According to DFT-PBEsol, tantalum vanadium silicide (TaVSi) (Imma) has a bulk elastic modulus of 221 GPa. According to DFT-PBEsol, titanium nitride (Ti4N3) (Cmmm) has a bulk elastic modulus of 241 GPa. According to DFT-PBEsol, As4Bi2Ga3In3 (P3m1) has a bulk elastic modulus of 50 GPa. At the MACE-MPA-0 (machine-learned potential) level, the Fe-Bi compound FeBi2 (Pnnm) (remark: doubtful: it relaxed to a cell whose proportions differ from the given one's by over 8%) shows a bulk elastic modulus of 53 GPa. According to DFT-PBEsol, Al2In2PSb3 (P3m1) has a bulk elastic modulus of 51 GPa. At the DFT (LDA) level, zinc bismuth bromide (ZnBiBr) (Cmcm) shows a bulk elastic modulus of 26 GPa. At the PET-OMAD-S (machine-learned potential) level, ZnP2 (I4122) shows a bulk elastic modulus of 62 GPa. In the lab, ZnP2 (P41212) shows a bulk modulus of 63.6 GPa (single crystal, ultrasonic velocities). At the PET-OMat-S (machine-learned potential) level, As6Ga7N (R3m) shows a bulk elastic modulus of 62 GPa. According to PET-OMAD-S (machine-learned potential), ZrW2AlC2 (P63/mmc) has a bulk elastic modulus of 216 GPa. According to SevenNet-0 (machine-learned potential), CaLaIr2 (Fm-3m) (remark: doubtful: the cell is unstable against strain in DFT) has a bulk elastic modulus of 95 GPa. At the DFT-PBEsol level, the Lu-Pd-Cu-Sn compound LuPdCuSn (F-43m) shows a bulk elastic modulus of 120 GPa. At the hybrid DFT (HSE06) level, Zr4AlN3 (Pm-3m) shows a bulk elastic modulus of 187 GPa. According to PET-OMat-S+D3(BJ) (machine-learned potential), Hg5S2Se2Te (R3m) has a bulk elastic modulus of 47 GPa. At the hybrid DFT (HSE06) level, the Nb-Pd-Al compound NbPdAl (P63/mmc) shows a bulk elastic modulus of 172 GPa. At the DFT (r2SCAN) level, the Ti-Ru-Ni-Al compound TiRuNiAl (F-43m) shows a bulk elastic modulus of 203 GPa. According to DFT-PBEsol, the Sr-Ni compound SrNi3 (R-3m) has a bulk elastic modulus of 84 GPa. At the MACE-MPA-0 (machine-learned potential) level, the Ru-Al-Sn compound Ru3Al2Sn (P-3m1) shows a bulk elastic modulus of 191 GPa. According to EAM (force field), the Pd-Ni compound PdNi8 (I4/mmm) has a bulk elastic modulus of 174 GPa. According to DFT-PBEsol, Al2AsO8Sb (Cmmm) has a bulk elastic modulus of 219 GPa. At the PET-OMAD-S (machine-learned potential) level, titanium aluminum carbide (Ti5AlC2) (P-6m2) shows a bulk elastic modulus of 127 GPa. At the DFT-PBEsol level, strontium calcium bismuth oxide (Sr2Ca3Bi2O2) (P-4m2) shows a bulk elastic modulus of 50 GPa. At the DFT (r2SCAN) level, ZrTiVO (Immm) shows a bulk elastic modulus of 170 GPa. According to PET-MAD-S 1.6 (machine-learned potential), TiPtCu4 (F-43m) has a bulk elastic modulus of 159 GPa. At the MACE-MPA-0 (machine-learned potential) level, Ag2Cs2HfS3Se (P1) shows a bulk elastic modulus of 23 GPa.